formula	space group	case	theory	remark	result	measured
NbWTe4	P-6m2	-	PBE	-	computed band gap 0.00 eV	-
GeSiO4	Cmmm	at 2 GPa	PBE	-	hole mass (harmonic mean over directions) 1.307 m_e	-
TaNbN2	I41/amd	-	LDA	doubtful: it includes the strain energy of another functional's geometry	formation energy -1.36 eV per atom	-
In4Te2SeS	P3m1	-	PBE+D3(BJ)	-	lattice constant a 4.130 Å; lattice constant c 16.93 Å; density 5.483 g/cm³; mean distance to the nearest neighbour 2.719 Å	-
1T-SnSSe	-	-	PBE+D3(BJ)	doubtful	static dielectric constant 18.3	-
Ta2CN	P-6m2	-1.2% uniaxial strain along [0001]	SevenNet-0 (machine-learned potential)	-	energy relative to the unstrained cell 2.707 meV/atom; uniaxial stress, positive in tension -6.447 GPa	-
TiSi2C3	P6_3mc	-	PBE	doubtful	static dielectric constant 16.6	-
tetragonal HfO2	-	-1.2% uniaxial strain along [001]	AM05	-	energy relative to the unstrained cell 1.668 meV/atom; uniaxial stress, positive in tension -3.949 GPa	-
PbSi3	P3m1	-	PBE	without LO-TO splitting	highest zone-center phonon 429 cm⁻¹	-
Pt	Fm-3m	-	r2SCAN	-	volume 15.3 Å³ per atom	volume = 15.08 Å³/atom (diffraction)
Zn3As2	Ia-3	-2% biaxial strain in the (001) plane	PET-OMat-S (machine-learned potential)	-	energy relative to the unstrained cell 4.066 meV/atom; mean in-plane stress, positive in tension -1.580 GPa	-
B20 RuGe	-	-3% uniaxial strain along [110]	PBEsol	-	computed band gap 0.00 eV	unstrained RuGe (B20 cubic, P213): band gap = 0.15 eV (ceramic, electrical resistivity)
Sc4InN5	R-3m	-	optB86b-vdW	-	computed smallest direct gap 1.412 eV	-
Li2GeWO6	R-3	-	optB86b-vdW	-	computed smallest direct gap 2.991 eV	-
VPtTe4	C2/m	-	LDA	-	magnetic moment 0.22 μB per atom	-
NaV2O4	Fd-3m	-	LDA	-	magnetic moment 0.32 μB per atom	-